Calculated properties

1. trigonal GaSiSb [No. 164]: SevenNet-l3i5 (machine-learned potential) enthalpy of formation 0.0 eV atom⁻¹
2. CaBeZn2S4 [P3m1]: DFT-HSE06 calculated bandgap energy 3.4 eV
3. triclinic ZnAl<sub>2</sub>SeTe<sub>3</sub> [No. 1], -2.25% [001] uniaxial strain: RS-DDH calculated bandgap energy 2.5 eV
4. monoclinic BiSBr [No. 11], +1.6% (100) biaxial strain, out-of-plane dimension fixed: r2SCAN+D3(BJ) calculated direct band gap 2.156 eV [experiment: BiSBr (Pnma): smallest direct gap = 2.03 eV (film, photothermal deflection spectroscopy)]
5. monoclinic Be<sub>2</sub>Ge<sub>2</sub>PBi<sub>3</sub> [No. 5]: DFT-HSE06 calculated bandgap energy 0.3 eV
6. AlIn2Se2S2 [C2/m]: DFT (LDA) D(E) averaged from about 0.2 eV below to about 0.2 eV above E<sub>F</sub> 0.208 states/eV per atom
7. CaFe2Si2 [I4/mmm], +2% uniaxial strain along [100]: DFT-r2SCAN D(E) averaged from about 0.2 eV below to about 0.2 eV above E<sub>F</sub> 0.458 states/eV per atom, spin polarization P close to the Fermi level 34.04 %, maximum atom-resolved spin moment 2.294 μ_B, energy relative to the unstrained structure 1.414 meV atom⁻¹, stress along the uniaxial loading direction (positive for tension) 1.546 GPa
8. MgGa2PbN4 [Pmm2], at the lattice parameters of MgGa2SnN4: DFT-r2SCAN calculated bandgap energy 0.4 eV
9. CrMo2Si [Ama2]: MACE-MPA-0 (machine-learned potential) enthalpy of formation -0.3 eV atom⁻¹
10. rhombohedral GaAl<sub>3</sub>P<sub>2</sub>As<sub>2</sub> [No. 160]: N12 lowest zone-centre optic mode frequency (negative when imaginary) 66.81 cm^-1
11. tetragonal CsK<sub>2</sub>Br<sub>3</sub> [No. 139]: DFT-r2SCAN (remark: doubtful) hole conductivity effective mass (directional harmonic mean) 1.503 m0
12. monoclinic LuBrI<sub>2</sub> [No. 11], -0.75% isotropic strain within the (010) plane: r2SCAN+D3(BJ) lowest zone-centre optic mode frequency (negative when imaginary) 31.94 cm^-1
13. tetragonal CaCuAsN [No. 129]: BEEF-vdW V/N 16 Å³/atom
14. Bi2O2Se [I4/mmm], at 2.5 GPa: DFT (LDA) calculated direct band gap 1.552 eV
15. tetragonal Y<sub>3</sub>Ni<sub>2</sub>Cu [No. 123]: DFT (LDA) D(E) averaged from about 0.2 eV below to about 0.2 eV above E<sub>F</sub> 0.723 states/eV per atom
16. hexagonal HfTaN<sub>2</sub> [No. 194]: PBEsol+SOC (remark: doubtful) D(E) averaged from about 0.2 eV below to about 0.2 eV above E<sub>F</sub> 0.425 states/eV per atom
17. rhombohedral AlTe [No. 166]: PET-OMat-S+D3(BJ) (machine-learned potential) V/N 31 Å³/atom
18. tetragonal BaSr<sub>2</sub>GaO [No. 123]: DFT-r2SCAN enthalpy of formation -1.3 eV atom⁻¹
19. monoclinic PbO<sub>2</sub> [No. 12], at 3 gigapascals: DFT-r2SCAN lowest zone-centre optic mode frequency (negative when imaginary) 75.99 cm^-1
20. LuInC3N6 [R3c]: DFT-HSE06 enthalpy of formation -0.4 eV atom⁻¹
21. InAl2NAs2 [Imm2], -0.75% biaxial strain in the (100) plane: r2SCAN+SOC calculated direct band gap 0.594 eV
22. tetragonal MgZn<sub>2</sub>Se<sub>3</sub> [No. 119], -1% isotropic strain within the (001) plane: RS-DDH calculated bandgap energy 2.9 eV
23. orthorhombic InGaO<sub>3</sub> [No. 36], -0.75% [100] uniaxial strain: MACE-MPA-0+D3(BJ) (machine-learned potential) lowest zone-centre optic mode frequency (negative when imaginary) 68.60 cm^-1
24. monoclinic TaAs<sub>2</sub> [No. 12]: DFT-r2SCAN Hill-averaged shear modulus G<sub>H</sub> 104.5 GPa, polycrystalline Young's modulus (Hill) 252.4 GPa, Poisson's ratio (Voigt–Reuss–Hill average) 0.208, polycrystalline longitudinal sound velocity 5.290 km s⁻¹, transverse sound velocity v<sub>t</sub> of the polycrystalline aggregate 3.213 km s⁻¹, Θ<sub>D</sub> (elastic) 402.6 K
25. orthorhombic In<sub>4</sub>GaP<sub>4</sub>Sb [No. 44], at 6 gigapascals: DFT-HSE06 length of lattice vector a 4.086 Å, lattice parameter b 4.088 Å, c-axis lattice parameter 29.07 Å, ρ<sub>calc</sub> 5.298 g/cc, average nearest-neighbor distance 2.479 Å, shortest Sb–neighbor distance in the first coordination shell 2.689 Å
26. In3Ga2P4As [Imm2]: DFT-PBEsol V/N 24 Å³/atom
27. L12 FePd<sub>3</sub>, at 7.5 gigapascals: r2SCAN+SOC D(E) averaged from about 0.2 eV below to about 0.2 eV above E<sub>F</sub> 0.630 states/eV per atom, maximum atom-resolved spin moment 3.470 μ_B, largest absolute orbital contribution to an atom's magnetic moment 0.058 μ_B [experiment: FePd3 (Cu3Au type, Pm-3m) at ambient pressure: ordered moment = 2.7 μB (for Fe)]
28. monoclinic InSn<sub>3</sub>C<sub>3</sub>N [No. 6]: DFT-PBEsol lowest zone-centre optic mode frequency (negative when imaginary) 92.25 cm^-1
29. trigonal Ba<sub>2</sub>NiPt<sub>2</sub> [No. 164]: DFT-r2SCAN V/N 32 Å³/atom
30. monoclinic Y<sub>2</sub>GaP [No. 12]: PET-OMat-S (machine-learned potential) V/N 24 Å³/atom
31. HfTiS2Se2 [P3m1]: rVV10 enthalpy of formation -1.4 eV atom⁻¹
32. triclinic Ba<sub>3</sub>Sc<sub>2</sub>ZrS<sub>5</sub>O<sub>4</sub> [No. 1]: DFT (LDA) hole conductivity effective mass (directional harmonic mean) 0.829 m0